Computed values

| Compound | Space group | Case | measured | Method | Result |
|---|---|---|---|---|---|
| LiNbO3-type ZnTiO₃ | #161 | - | - | r2SCAN+U | magnetic moment per atom 0.00 μB per atom |
| Ba₃Fe₂O₅ | #71 | - | - | r2SCAN+U | formation enthalpy -2.36 eV per atom |
| MgCd₂Te₃ | #9 | temperature: 300, mass of: Mg, mass: 112.4 | - | Boltzmann equation in r2SCAN, with Mg's mass set to 112.4 | directionally averaged κL at room temperature from the r2SCAN phonon BTE with one element's mass altered 5.13 W m⁻¹ K⁻¹; lattice thermal conductivity along the most conductive direction at room temperature (BTE, r2SCAN, atomic mass of one element changed) 5.36 W m⁻¹ K⁻¹; lattice thermal conductivity along the least conductive direction at room temperature (BTE, r2SCAN, one element's atomic mass modified) 4.88 W m⁻¹ K⁻¹; κL,max/κL,min at room temperature (r²SCAN, BTE, mass of one element modified) 1.10; direction-averaged κL at room temperature without isotope scattering (r2SCAN phonon BTE, modified atomic mass for one element) 5.20 W m⁻¹ K⁻¹; mean relative phonon linewidth at room temperature (BTE, r2SCAN, one element's mass changed) 2.00 % |
| Ca3CdO4 | Pmmn | - | - | BSE on r2SCAN | linear dichroism at the O 1s absorption edge 1.98 Mb; BSE core-exciton binding energy of the first O K-edge peak -1.0 eV |
| ScAl₃N₄ | #31 | - | - | r²SCAN | volume 11.3 Å3/atom |
| Na2Pt(OH)6 | R-3 | - | Na2Pt(OH)6 (P-3): volume = 9.33 Å³/atom (diffraction) | r2SCAN+rVV10 | volume 8.7 Å3/atom |
| SrMg₂Ga₂N₄(401̄) | #8 | - | - | r²SCAN | γ_surf 1.20 J m-2 |
| CuZn₂GaTe₄ | #121 | - | - | derived from AMSET without the carriers' screening of phonons (r2SCAN's bands fitted to HSE06's, with spin-orbit coupling), and from the phonons' Boltzmann equation (r2SCAN+rVV10) | dimensionless figure of merit at 900 K, optimized over hole concentration, with the phonon thermal conductivity scaled from 300 K 0.496 |